Cu3Au-type MnPt3, (311)-oriented surface, 7.0 Å film / r2SCAN meta-GGA (remark: doubtful: it includes the strain energy of another functional's geometry) / surface energy γ: 2.16 J m⁻²
Pd2CuSn (P4/mmm), neutral Sn-on-Pd antisite, 32-atom cell, from the pure elements / DFT (PBEsol) (remark: doubtful) / defect formation enthalpy ΔHf: 1.81 eV
VWIr2 (#123), neutral hydrogen at an interstitial site, 32-atom cell / r2SCAN meta-GGA / density of states within about 0.4 eV of the Fermi energy: 0.688 states/eV per atom
Ba2Au3SnSb4 (#21), yttrium dopant on a barium site, 1 in 6 / r2SCAN meta-GGA / average nearest-neighbor distance at the 18-coordinate dopant site: 3.839 Å / relative variation of the volume per atom: 0.371 %
Ba3Hg10In (#12), silver dopant on a mercury site (10-fold site), 1 in 20 / r2SCAN meta-GGA / lattice parameter a: 16.02 Å / b lattice parameter: 10.10 Å / c-axis length: 5.215 Å / average nearest-neighbor distance at the 10-coordinate dopant site: 3.258 Å / relative variation of the volume per atom: -0.801 %
ilmenite-type ZnGeO3 (R-3), Se substituting for Ge, 1 in 8 / DFT (PBEsol) / calculated largest gap near EF: 1.768 eV / calculated E_gap (HOMO-LUMO): 1.768 eV
MoNi2Si2 (#127), arsenic dopant on a silicon site, 1 in 12 / PET-OMat-S (machine-learned potential) / ΔE_sub: 1.22 eV
K2NaRhF6 (#225) / PET-OMat-S+D3(BJ) (machine-learned potential) / average volume per atom: 14.8 Å3/atom; vs experiment: volume 14.62 Å³/atom (diffraction)
Ag8Ge (#139) / DFT (PBEsol) / density of states within about 0.2 eV of the Fermi energy: 0.246 states/eV per atom / isotropic shear modulus μ (Hill approximation): 29.92 GPa / VRH-averaged elastic modulus E: 82.59 GPa / stiffness matrix element C11: 164.5 GPa / stiffness matrix element C12: 74.87 GPa / stiffness matrix element C13: 104.1 GPa
YCoSi (#129) / PET-OMat-S (machine-learned potential) / ΔEf: -0.75 eV atom⁻¹
Sr2In2Bi2As (C2/m), Si substituting for Bi, 1 in 8 / r2SCAN meta-GGA / density of states within about 0.4 eV of the Fermi energy: 0.294 states/eV per atom
Na2ScSbSe4 (#10) / DFT (PBEsol) / ΔEf: -1.11 eV atom⁻¹
HfZrCS (R3m), neutral Hf vacancy, 28-atom cell / HISS+SOC / density of states within about 0.4 eV of the Fermi energy: 0.269 states/eV per atom
Nb5Ga3 (I4/mcm), (101) surface, 11.3 Å film / r2SCAN meta-GGA / mean nearest-neighbour distance: 2.662 Å / distance between the top and bottom atomic planes of the slab: 9.873 Å / shortest interatomic distance: 2.518 Å
Sc2Cu2Sn (P4/mbm), (100) surface, 3.5 Å film / r2SCAN meta-GGA / mean nearest-neighbour distance: 2.681 Å / distance between the top and bottom atomic planes of the slab: 2.047 Å / shortest interatomic distance: 2.629 Å
KLi2SbSe4 (#121), (100)-oriented surface, 3.5 Å film / HSE12 / calculated VBM–CBM gap: 3.17 eV